First-principles data

* H1 N1 Sr1 [I4mm, tetragonal]: GGA-PBEsol lowest ω<sub>opt</sub>(Γ) (< 0 if imaginary) 211.3 cm-1
* Co2 Ni1 Rb2 S4 [Fmmm, orthorhombic]: r²SCAN (remark: doubtful) m<sub>h</sub>* (harmonic average over directions) 3.131 m₀
* Cr3 Cs1 K2 Te6 [C2/m, monoclinic]: MACE-MPA-0 (machine-learned potential) mean atomic volume 31.5 Å³ per atom
* Ba1 Br3 Rb1 [Pmmn, orthorhombic], (100)-oriented surface, film thickness 7.3 Å: vdW-DF3-opt2 calculated electronic band gap 3.50 eV
* Ga5 In1 Mg6 [C2/m, monoclinic], (010)-oriented surface, film thickness 6.4 Å: HSEsol calculated electronic band gap 0.00 eV
* Hf1 Nb2 Si2, slab cut parallel to the (100) plane, ca. 10 Å thick, in the ordered crystal's own setting, outermost Nb sites occupied by Zr: r²SCAN calculated electronic band gap 0.00 eV
* La2 O5 Sn1 [Pbam, orthorhombic], (010)-oriented surface, film thickness 9.7 Å: r²SCAN surface energy γ 1.36 J/m^2
* HCdOF [Pmn21], (010) surface, 11.0 Å film: r²SCAN+rVV10 calculated minimum direct energy gap 2.732 eV
* SC16 GaAs [Pa-3, cubic], (001)-oriented surface, film thickness 3.5 Å: HSE calculated minimum direct energy gap 2.623 eV; vs experiment: bulk GaAs (sphalerite, F-43m): band gap = 1.43 eV (at Γ)
* YPd2Sn [P63/mmc], (10-10) surface, 7.8 Å film: r²SCAN surface energy γ 1.52 J/m^2
* Ag2 Hg1 S3 Se1 Si1 [Cm, monoclinic]: GGA-PBEsol average electron effective mass 0.12 m₀
* CsSc3Cu2Te6 [C2/m], neutral Sc vacancy (6-fold site), 36-atom cell: HSE calculated largest energy gap near the Fermi level 0.888 eV, calculated highest occupied to lowest unoccupied eigenvalue gap 0.000 eV
* Cu2 S4 Sn1 Zn1 [I-42m, tetragonal], copper-site phosphorus, on 1 of 8 sublattice sites: r²SCAN+rVV10 calculated highest occupied to lowest unoccupied eigenvalue gap 0.105 eV
* ordered Hg<sub>0.5</sub>Zn<sub>0.5</sub>S [Pm, monoclinic], neutral sulfur vacancy (site 4 of 6), 24-atom cell, chemical potentials of the pure elements: r²SCAN formation energy 2.19 eV
* Hf2 Mo1 Pd1 [Fm-3m, cubic]: HSE density of states N(E) averaged over approximately E<sub>F</sub> ± 0.4 eV 0.353 states/eV per atom
* Pb1 Se4 Sn3 [Cmmm, orthorhombic]: SG4 Hill shear modulus 30.70 GPa, aggregate Young's modulus Y (VRH) 77.88 GPa, Voigt-Reuss-Hill Poisson ratio ν<sub>VRH</sub> 0.269, isotropic aggregate V<sub>P</sub> 3.753 km/s, transverse wave speed c<sub>T</sub> in a polycrystalline solid 2.111 km/s, elastic Debye temperature θ<sub>D</sub> 234.6 K
* O3 P1 Tl1 [P2<sub>1</sub>/c, monoclinic]: HSE lattice parameter a 6.477 Å, lattice parameter b 4.335 Å, unit-cell parameter c 13.40 Å, density 5.426 g/cm^3, mean NN distance 1.785 Å, β angle of the conventional unit cell 112.8 °; vs experiment: a = 6.328 Å (powder X-ray diffraction, on the paper's own axes)
* ordered In<sub>0.75</sub>Ga<sub>0.25</sub>P<sub>0.5</sub>Sb<sub>0.5</sub> [Amm2, orthorhombic]: GGA-PBEsol incompressibility 55 GPa
* LuCu2Si2 [I4/mmm], (100) surface, 5.8 Å film: r²SCAN (remark: doubtful) density of states N(E) averaged over approximately E<sub>F</sub> ± 0.2 eV 0.431 states/eV per atom
* Ni6BSi2 [P31m], neutral Si vacancy, 27-atom cell, from the pure elements: r²SCAN formation energy 2.92 eV
* ordered InAs<sub>0.25</sub>Sb<sub>0.75</sub> [Pmm2, orthorhombic], neutral arsenic vacancy, 32-atom cell, chemical potentials of the pure elements: r²SCAN+D3(BJ)+SOC (remark: doubtful: it includes the strain energy of another functional's geometry) formation energy 2.91 eV
* Ba3 Ni2 O6 Zn1 [C2, monoclinic]: PBEsol+DMFT largest screened d-shell local moment in the paramagnetic phase 1.877 μB, instantaneous d-shell moment (maximum over sites) 1.914 μB
* eulytine (Bi<sub>4</sub>Si<sub>3</sub>O<sub>12</sub>), bismuth-site tellurium, on 1 of 8 sublattice sites: GGA-PBEsol total spin magnetic moment of the cell 1 μB
* As1 N1 V3 [Cmcm, orthorhombic], (110)-oriented surface, film thickness 8.8 Å: r²SCAN mean NN distance 2.028 Å, slab thickness d between the centres of the outermost atoms 8.058 Å, minimum nearest-neighbour distance 1.850 Å
* In3 Ir1 Rh2, slab cut parallel to the (010) plane, ~13 Å thick ({110} of the parent cubic lattice), outermost In replaced by Tl: LDA (VWN) density of states N(E) averaged over approximately E<sub>F</sub> ± 0.2 eV 0.524 states/eV per atom
* Lu2 Mg1 O6 Ti1 [R-3, rhombohedral]: MACE-MPA-0 (machine-learned potential) (remark: without LO-TO splitting) highest optical phonon frequency at Γ 674 cm-1
* PtAg2Cu4 [R3m], (11-20) surface, 5.4 Å film: r²SCAN surface energy γ 1.49 J/m^2
* Rh1 Ru3 [Imm2, orthorhombic], (100)-oriented surface, film thickness 6.7 Å: GGA-PBEsol density of states N(E) averaged over approximately E<sub>F</sub> ± 0.2 eV 1.309 states/eV per atom
* Ir1 Pt1 [P4/nmm, tetragonal], (100)-oriented surface, film thickness 5.5 Å: r²SCAN+SOC surface energy γ 2.21 J/m^2
* Mg1 Na2 Se4 Zr1 [P2/m, monoclinic], neutral magnesium vacancy, 32-atom cell, chemical potentials of the pure elements: BEEF-vdW (remark: doubtful: it includes the strain energy of another functional's geometry) formation energy 4.26 eV
* Au1 Ni1 Sb1 [F-43m, cubic], (110)-oriented surface, film thickness 8.5 Å: GGA-PBEsol surface energy γ 1.03 J/m^2
* Al2 Ga5 N5 P2 [P1, triclinic]: AM05 calculated highest occupied to lowest unoccupied eigenvalue gap 0.029 eV